{"compound": "CaSb3", "space_group": "C2/m", "system": "neutral Sb interstitial, 32-atom cell, Sb-rich", "method": "PBEsol+D3(BJ)", "remark": "doubtful: it includes the strain energy of another functional's geometry", "energy of formation [eV]": 0.51}
{"compound": "MgVO3", "space_group": "Cmcm", "system": "(010) slab, 5.1 Å film", "method": "HSE12s", "E_vac − E_VBM [eV]": 7.56}
{"compound": "RuSi7Ge8", "space_group": "P-4m2", "system": "far pair", "method": "rMS-RPBEl", "theoretical widest band gap in the vicinity of the Fermi level [eV]": 0.252, "theoretical energy of the lowest unoccupied state relative to the highest occupied state [eV]": 0.252}
{"compound": "Ti2Nb3N5", "space_group": "I4/mmm", "system": "(110) slab, 6.5 Å film", "method": "HSE06", "electronic density of states near the Fermi level (within about 0.2 eV) [states/eV per atom]": 0.403}
{"compound": "PdNi2Sn", "space_group": "P4/mmm", "system": "Sn-site In (In_Sn), 12.5% In", "method": "PBEsol", "electronic density of states near the Fermi level (within about 0.4 eV) [states/eV per atom]": 0.858}
{"compound": "La2ZrRh4Sb3", "space_group": "P-4m2", "method": "r2SCAN", "lattice parameter a [Å]": 4.401, "unit cell dimension c [Å]": 11.18}
{"compound": "TiNb3Ni4", "space_group": "I4mm", "method": "r2SCAN", "formation energy [eV/atom]": -0.21}
{"compound": "CdHg2S3", "space_group": "Cc", "system": "(010) slab, 18.6 Å film", "method": "PBEsol", "CBM depth below vacuum [eV]": 5.11}
{"compound": "hexagonal Gd2O2S", "space_group": "P-3m1", "system": "(11-20) slab, 5.7 Å film", "method": "HSE06", "theoretical bandgap [eV]": 2.86, "experiment": "bulk Gd2O2S (P-3m1): optical gap = 4.6 eV (roughly, at an unstated temperature)"}
{"compound": "ordered Si0.5Ge0.5", "space_group": "P4122", "system": "(001) slab, 6.9 Å film, hydrogen-capped", "method": "LDA", "E_vac − E_VBM [eV]": 5.20}
{"compound": "LiSr2Fe2N3", "space_group": "C2/c", "system": "Fe-site Co (Co_Fe), 1 in 8", "method": "PET-OMat-S (machine-learned potential)", "substitution energy [eV]": 0.21}
{"compound": "SrSbS2I", "space_group": "P21/m", "system": "(110) slab, 4.2 Å film", "method": "HISS", "CBM depth below vacuum [eV]": 3.39}
{"compound": "Cs3Rb2AuBi2", "space_group": "R-3m", "method": "LDA", "formation energy [eV/atom]": -0.53}
{"compound": "Ni2Ag2Cu2Al9", "space_group": "P3m1", "system": "Mg substituting for Cu (site 2 of 2), 1 in 6", "method": "PBEsol", "substitution energy [eV]": 1.70}
{"compound": "Sc2Te3", "space_group": "C2/m", "method": "vdW-DF3-opt2", "theoretical energy of the lowest unoccupied state relative to the highest occupied state [eV]": 0.000}
{"compound": "HfSn2S6", "space_group": "P-3m1", "system": "neutral Li interstitial (Li_i), 36-atom cell", "method": "rev-vdW-DF2", "theoretical widest band gap in the vicinity of the Fermi level [eV]": 0.990, "theoretical energy of the lowest unoccupied state relative to the highest occupied state [eV]": 0.000}
{"compound": "Ta3Bi2S6", "space_group": "P63/mcm", "system": "Bi-site Mo (Mo_Bi), 1 in 8", "method": "r2SCAN+rVV10", "electronic density of states near the Fermi level (within about 0.4 eV) [states/eV per atom]": 0.366, "spin polarisation of the electronic states near the Fermi level [%]": 6.55, "net spin magnetization integrated over the cell [μ_B]": 2.721, "largest on-site spin moment [μ_B]": 2.924}
{"compound": "Sr2Ag2PBi", "space_group": "P3m1", "system": "(11-20) surface, 9.3 Å film", "method": "r2SCAN", "E_vac − E_VBM [eV]": 3.91}
{"compound": "Pb3Sn2S2Se3", "space_group": "R3m", "system": "S-site Bi (Bi_S) (next to 6 Pb), 1 in 8", "method": "r2SCAN", "lattice parameter a [Å]": 4.271, "unit cell dimension c [Å]": 52.65, "average distance from the impurity site to the 6 nearest atoms [Å]": 3.109, "ΔV_atom/V_atom [%]": 0.643}
{"compound": "ZrTi2MoZn2", "space_group": "Cmmm", "method": "AM05", "average volume per atom [Å³/atom]": 16.1}
{"compound": "CsCdAs", "space_group": "P4/nmm", "system": "(100) surface, 6.9 Å film", "method": "LDA", "remark": "doubtful: it includes the strain energy of another functional's geometry", "surface energy per unit area [J m-2]": 0.55}
{"compound": "ordered In0.5Al0.5Sb", "space_group": "Pm", "method": "r2SCAN", "theoretical widest band gap in the vicinity of the Fermi level [eV]": 0.930, "theoretical energy of the lowest unoccupied state relative to the highest occupied state [eV]": 0.930}
{"compound": "Cs2TeI4", "space_group": "I4/mmm", "system": "neutral I vacancy, 28-atom cell", "method": "RS-DDH", "theoretical widest band gap in the vicinity of the Fermi level [eV]": 2.444, "theoretical energy of the lowest unoccupied state relative to the highest occupied state [eV]": 2.444, "net spin magnetization integrated over the cell [μ_B]": 1, "largest on-site spin moment [μ_B]": 0.474}
{"compound": "ordered GeS0.2Se0.6Te0.2", "space_group": "R3m", "method": "PBEsol", "remark": "doubtful: the gap is so narrow that the bands may be inverted", "electron effective mass m* [m0]": 0.14}
{"compound": "Sr2IrN2", "space_group": "I4/mmm", "system": "(001) surface, 6.2 Å film", "method": "r2SCAN+SOC", "surface energy per unit area [J m-2]": 0.78}
{"compound": "perovskite SmScO3", "method": "MGGAC", "largest on-site spin moment [μ_B]": 4.867}
{"compound": "Hf3NbS8", "space_group": "P-3m1", "system": "neutral S self-interstitial (S_i), 36-atom cell, from the pure elements", "method": "r2SCAN+D3(BJ)", "energy of formation [eV]": 1.67}
{"compound": "Fr4TlF5", "space_group": "I4", "system": "neutral F monovacancy (V_F) (5-fold site), 40-atom cell, from the pure elements", "method": "r2SCAN+rVV10", "energy of formation [eV]": 5.26}
{"compound": "Sr3RhIn3Sn2", "space_group": "P31m", "system": "neutral Sr monovacancy (V_Sr), 27-atom cell, from the pure elements", "method": "SevenNet-l3i5 (machine-learned potential)", "energy of formation [eV]": 2.24}
{"compound": "InGa5S6", "space_group": "P3m1", "system": "In-site Pb (Pb_In), 1 in 4", "method": "MACE-MPA-0+D3(BJ) (machine-learned potential)", "substitution energy [eV]": 1.19}
{"compound": "Nb3Te4", "space_group": "P63/m", "method": "HSE06", "electronic density of states near the Fermi level (within about 0.4 eV) [states/eV per atom]": 0.292}
{"compound": "Ru3RhAl4", "space_group": "I4/mmm", "system": "(100) surface, 4.2 Å film", "method": "PET-OMAD-S (machine-learned potential)", "surface energy per unit area [J m-2]": 2.42}